First-principles data

According to r2SCAN, a neutral vanadium vacancy defect (Va_{V}) in VF3 (vanadium(III) fluoride) (No. 221) (32 atoms/cell) has an electronic DOS in a window of about ±0.4 eV centered on the Fermi energy of 0.313 states/eV per atom, a spin polarization P close to the Fermi level of 100 %, a total magnetic moment per cell of 11 Bohr magnetons and a maximum local spin moment of 1.738 Bohr magnetons.
At the r2SCAN+D3(BJ)-ATM level, GeHf3Si2Ti3 (No. 189) shows a volume of 17.1 Å³ per atom.
According to HSE06, a neutral N vacancy (site 2 of 4) in HfTi2N3 (P-1) (24-atom cell, from the pure elements) (remark: doubtful: it includes the strain energy of another functional's geometry) has a defect formation energy of 2.76 eV.
At the r2SCAN level, substitutional Te on the As site (TeAs) (site 7 of 8) in As4BGaIn2 (No. 6) (1/16 substitution) (remark: doubtful) shows a substitution energy E_sub of 0.59 eV.
When undoped CaTiO3 (Pnma) is measured, the band gap is 3.4 eV. At the PBE0 level, substitutional Se on the O site (SeO) (4-fold site) in CaTiO3 (calcium titanium oxide) (No. 74) (1/24 substitution) shows a computed maximum bandgap in the neighbourhood of the Fermi energy of 3.665 eV and a computed ε(lowest unoccupied) − ε(highest occupied) of 3.665 eV.
According to r2SCAN+D3(BJ), the (010) surface of Cd4HgSe2Te3 (R3m) (6.7 Å film) has an E_vac − E_CBM of 3.90 eV.
At the PBEsol level, Ag2Co3Cu2 (No. 107) shows a lowest zone-center optical phonon frequency (negative if imaginary) of 71.47 cm⁻¹.
At the SG4 level, a neutral Ti vacancy defect (VTi) (site 1 of 3) in OTi5 (No. 15) (36 atoms/cell) shows an electronic DOS in a window of about ±0.4 eV centered on the Fermi energy of 0.955 states/eV per atom.
According to r2SCAN, the (11-20) facet of AgAl2Cu4Ni (No. 160) (slab thickness = 8.3 Å) has a ⟨dNN⟩ of 2.464 Å, a distance between the top and bottom atomic planes of the slab of 7.036 Å and a minimum interatomic distance of 2.373 Å.
At the PBEsol+U level, the (100) facet of Ba2CuGe2O7 (No. 113) (slab thickness = 4.2 Å) shows a maximum local spin moment of 0.583 Bohr magnetons.
At the r2SCAN-L level, a neutral Sc-on-Ag antisite in ScAgZn2 (Fm-3m) (32-atom cell, from the pure elements) (remark: doubtful: it includes the strain energy of another functional's geometry) shows a defect formation energy of -0.06 eV.
According to PBEsol, a neutral Li vacancy in Li2SrSiO4 (I-42m) (32-atom cell, from the pure elements) has a defect formation energy of 4.50 eV.
Experiment gives bulk YbNi4P2 (P42/mnm) a band gap of 0 eV (a metal, no gap). According to PBEsol, the (001) surface of YbNi4P2 (P42/mnm) (7.1 Å film) has a computed band gap Eg of 0.00 eV.
According to HSE06, substitutional As on the S site (AsS) (site 2 of 2) in Cd4S3Te (No. 115) (1/12 substitution) (remark: doubtful: the run may have ended in a false, metastable or unconverged electronic or spin state) has a computed maximum bandgap in the neighbourhood of the Fermi energy of 1.296 eV and a computed ε(lowest unoccupied) − ε(highest occupied) of 0.000 eV.
According to r2SCAN, substitutional Pb on the Al site (PbAl) in AlAuTi (No. 107) (1/9 substitution) has a lattice parameter a of 2.960 Å, a lattice constant c of 11.36 Å, an average distance from the dopant site to its 12 nearest neighbors of 2.922 Å and a ΔV_atom/V_atom of 2.613 %.
At the r2SCAN level, a neutral Cl vacancy defect (VCl) in Cl6Cs2PbPd (No. 225) (pure-element reservoirs, 40-atom supercell) shows a defect formation energy of 1.42 eV.